Simulation summary

Task: estimate the GGA-PBEsol result for the (10-10) surface of YPtSn (P-62m) (6.4 Å film).
Answer: calculated VBM–CBM gap 0.0 eV

Task: estimate the HSE result for the (010) surface of V4Cr3 (Cm) (4.3 Å film).
Answer: calculated VBM–CBM gap 0.0 eV

Task: estimate the HISS result for the (010) surface plane of Ba<sub>2</sub>BiNbO<sub>6</sub> (C2/m) (6.0 Å film).
Answer: calculated VBM–CBM gap 4.8 eV
Experimentally, Ba2BiNbO6 (double perovskite, R-3) has a band gap of 2.8 eV (film, 300 K, UV-vis-NIR absorption).

Task: estimate the r2SCAN+D3(BJ) result for the (10-10) surface plane of SSb<sub>2</sub>Y<sub>3</sub> (P-3m1) (14.4 Å film).
Answer: calculated VBM–CBM gap 0.0 eV

Q: What does HSE give for Na9Ta2VTe12 (P3m1)?
A: The calculated VBM–CBM gap is 1.2 eV.

Q: What does HSEsol give for the (110) surface of IrRhZnSi (F-43m) (6.3 Å film)?
A: The calculated VBM–CBM gap is 0.0 eV.

Q: What does QSGW give for Al<sub>5</sub>AsGaP<sub>5</sub> (P1)?
A: The calculated VBM–CBM gap is 2.3 eV.

Task: estimate the HSE result for F<sub>6</sub>PdSr (R-3m).
Answer: calculated VBM–CBM gap 4.4 eV

Q: What does mBEEF give for the (010) surface of Zr3S (Cmcm) (5.0 Å film)?
A: The calculated VBM–CBM gap is 0.0 eV.

Q: What does HSE give for the (10-11) surface plane of Cd<sub>2</sub>RaSb<sub>2</sub> (P-3m1) (11.1 Å film)?
A: The calculated VBM–CBM gap is 1.0 eV.

Q: What does HSE12s give for the (100) surface of Sc3SeS2 (Immm) (5.5 Å film)?
A: The calculated VBM–CBM gap is 0.0 eV.

Q: What does r2SCAN+D4 give for the (100) surface plane of MgS<sub>3</sub>Zn<sub>2</sub> (I-4m2) (5.8 Å film)?
A: The calculated VBM–CBM gap is 3.0 eV.